geikielite (MgTiO3) in R-3, (11-20) surface, 10.2 Å film / r2SCAN / electron affinity 3.89 eV
InGaAsSb in P3m1, (11-20) surface, 8.7 Å film / PBE / electron affinity 3.93 eV
ThPdSn in F-43m, (110) surface, 9.5 Å film / PBEsol / electron affinity 3.36 eV
SnGe₃ in P3m1, No. 156, (112̄0) surface plane, 4.2 Å film, hydrogen-capped / PBEsol / electron affinity 2.87 eV
rock-salt tin monoselenide, (001) surface plane, 12.0 Å film / LAK / electron affinity 3.08 eV [experiment: SnSe (orthorhombic (GeS-type, Pnma)): electron affinity = 4.03 eV ((100) face, photoemission plus optical absorption)]
PbSnSe₂ in R3̄m, No. 166, (112̄0) surface plane, 8.5 Å film / PBE / electron affinity 3.71 eV
BiPO4 in Cmcm, (001) surface, 7.2 Å film / r2SCAN / electron affinity 2.86 eV
MnBi₂Te₄ in R3̄m, No. 166, 2D sheet, 2 layers / HSE06 / electron affinity 3.88 eV
In₃GaS₄, 2D sheet / HSE06@PBE (remark: doubtful) / electron affinity 4.14 eV
WMoSe₄ in Pmmn, No. 59, 2D sheet, 1 layer / PBE / electron affinity 3.65 eV
Si₃H, 2D sheet / PBE0@PBE / electron affinity 3.15 eV
WSTe, neutral sulfur-on-tellurium antisite (S_Te) in a sheet, 36-atom cell / r2SCAN (remark: doubtful) / electron affinity 3.25 eV
Hf₄TiS₁₀ in C2/m, No. 12, 2D sheet, 1 layer / PBE+D3(BJ) / electron affinity 5.55 eV
magnesia in F4̄3m, No. 216, (110) surface plane, 8.0 Å film / PBE / electron affinity 2.50 eV [experiment: MgO (Fm-3m): electron affinity = 1.2 eV]
Al4PAsSb2 in Cm, (010) surface, 10.4 Å film / HSE06 / electron affinity 4.26 eV
B3 aluminium phosphide, (110) surface plane, 11.6 Å film / r2SCAN+D3(BJ) / electron affinity 4.45 eV
SnPtS4 in Imma, (110) surface, 10.2 Å film / PBE0@PBE / electron affinity 4.80 eV
Na₂BrF in P4/mmm, No. 123, (110) surface plane, 8.4 Å film / PBE / electron affinity 2.10 eV
gamma-InSe in R3m, sheet, 1 layer / PBE+D3 / electron affinity 4.36 eV [experiment: InSe (layered, R3m): electron affinity = 4.45 eV (few layers)]
In2GaAs2Sb in Imm2, (100) surface, 8.6 Å film / revTPSS / electron affinity 3.81 eV
Cd4SSe3 in Cm, (010) surface, 8.5 Å film / PBEsol / electron affinity 4.27 eV
wurtzite AlN in P63mc, (10-10) surface, 5.4 Å film / PBEsol / electron affinity 3.18 eV [experiment: AlN (P63mc): electron affinity = 1.9 eV]
B1 silver(I) chloride, (110) surface plane, 9.6 Å film / HSE06 / electron affinity 4.02 eV [experiment: AgCl (Fm-3m): electron affinity = 3 eV]
magnesium sulphide in P6₃mc, No. 186, (101̄0) surface plane, 10.3 Å film / PBEsol / electron affinity 3.35 eV